Computed values

When Ge₁₃C (I4̄m2, No. 119) (+1% equibiaxial strain in (001)) is calculated with HISS, the E(ε) − E(0) is 2.214 meV atom⁻¹ and the ⟨σ_∥⟩ (tension positive) is 1.682 GPa. When AgGaTe₂ (I4̄2d, No. 122) is calculated with PBEsol (remark: without LO-TO splitting), the top zone-centre optical mode is 200 cm⁻¹. When Ca₃Hg₂P₄ (C2/m, No. 12) is calculated with PBEsol, the bulk modulus B is 59 GPa. We ran PBE0-1/3 on MgCdSi₂As₄ (I4̄, No. 82) (uniaxial [110] strain of -1.2%) and found that its calculated E_gap is 3.0 eV. When Ba₂PbV₆O₁₈ (C222, No. 21) is calculated with r2SCAN, the E_f is -2.7 eV atom⁻¹. When brookite TiO₂ (uniaxial [001] strain of +0.8%) is calculated with LDA, the calculated min. direct gap is 2.223 eV. In experiments on unstrained TiO2 (brookite, Pbca), the band gap is 3.3 eV. We ran SG4 on Ta4Al3GaB4 (Cm) and found that its E_f is -0.5 eV atom⁻¹. When HfGa₂ (Cmcm, No. 63) is calculated with HSE06, the volume is 18 A^3/atom. As measured, HfGa2 (I41/amd) has a volume of 17.36 Å³/atom (diffraction). We ran HLE17 on RbCsS (F4̄3m, No. 216) and found that its effective mass of electrons is 0.42 m_e. When Nb₄CuSn (I422, No. 97) is calculated with SCAN, the N(E) within ~0.2 eV of E_F is 0.769 states/eV per atom. We ran HISS on VMnGa₂ (F4̄3m, No. 216) (remark: doubtful: a missing or small moment may come from starting with too little spin, or none) and found that its volume is 12 A^3/atom. When BeCd₄SSe₄ (Imm2, No. 44) is calculated with WC, the calculated E_gap is 0.6 eV. When C40 CrSi₂ (P6₂22, No. 180) (uniaxial [0001] strain of -3.6%) is calculated with PBEsol, the wavenumber of the lowest-lying optical phonon at the Brillouin zone centre (negative if imaginary) is 203.6 cm⁻¹, the isotropic average of the lattice thermal conductivity tensor at room temperature is 25.92 W/(m K), the in-plane (⊥ c) lattice thermal conductivity at room temperature is 20.54 W/(m K), the lattice thermal conductivity κ_L along c at room temperature is 36.68 W/(m K) and the orientation-averaged phonon thermal conductivity at room temperature for isotopically pure material is 27.09 W/(m K). As measured, unstrained CrSi2 (P6222) has a thermal conductivity of 6.28 W/(m K), a thermal conductivity of 10.5 W/(m K) (single crystal, in the basal plane, 300 K, less the electrons' part) and a thermal conductivity of 14.5 W/(m K) (single crystal, along c, 300 K, less the electrons' part). We ran HISS on CoV2S6 (C2/m) and found that its maximum spin magnetic moment on a single atom is 1.142 μ_B. When LaYO₂BrI (Imm2, No. 44) is calculated with rVV10, the bulk modulus B is 38 GPa. When Hg4Mg3Se2Te5 (R3m) is calculated with HSE06, the calculated E_gap is 0.3 eV. We ran HSE06 on FeAsTe (P21/c) and found that its calculated E_gap is 1.7 eV. We ran HSE06 on Cd3Hg2Zn3S8 (P3m1) (-3% biaxial strain in the (0001) plane, other dimensions held) and found that its calculated min. direct gap is 1.630 eV, its E(ε) − E(0) is 19.37 meV atom⁻¹ and its ⟨σ_∥⟩ (tension positive) is -4.666 GPa. When SnPb₄SeTe₄ (C2/m, No. 12) (uniaxial [001] strain of -1%) is calculated with PBEsol, the volume is 32 A^3/atom. When Ca₂MgS₃ (P3̄m1, No. 164) is calculated with PBEsol, the volume is 21 A^3/atom. When BaRhAsO₆ (P312, No. 149) is calculated with PBEsol, the wavenumber of the lowest-lying optical phonon at the Brillouin zone centre (negative if imaginary) is 89.97 cm⁻¹. When Rb₂TlI₃ (Immm, No. 71) is calculated with r2SCAN, the volume is 48 A^3/atom. We ran PET-OMAD-S (machine-learned potential) on TaPt (P4/nmm, No. 129) and found that its bulk modulus B is 242 GPa. We ran GFN1-xTB (tight binding) on In6P3As2Sb (P3m1) and found that its volume is 28 A^3/atom. We ran PBE0-1/3 on In4Al2NSbAs4 (Pm) and found that its volume is 25 A^3/atom. We ran PBEsol on ScVO₄ (P2/c, No. 13) (remark: doubtful: two programs disagree under PBEsol) and found that its static dielectric constant κ is 43. We ran PET-OMat-S (machine-learned potential) on CaLaAgSeTe₂ (Cmcm, No. 63) (remark: without LO-TO splitting) and found that its top zone-centre optical mode is 156 cm⁻¹. When HgSnSe (Cmme, No. 67) is calculated with rVV10, the bulk modulus B is 31 GPa. When Pt5Ge (C2/m) is calculated with PBEsol, the bulk modulus B is 247 GPa. When ScO₂ (C2/m, No. 12) (uniaxial [100] strain of +1.5%) is calculated with optB88-vdW, the calculated min. direct gap is 3.344 eV. When Ca2IrGaN (P4/mmm) is calculated with r2SCAN, the N(E) within ~0.4 eV of E_F is 0.436 states/eV per atom and the frequency of the highest optical mode at Γ in the computed cell is 873.0 cm⁻¹. When Mg₂Cd₃S₃Se₂ (R3m, No. 160) is calculated with PBEsol, the Debye temperature Θ_D from the average sound velocity is 226.7 K.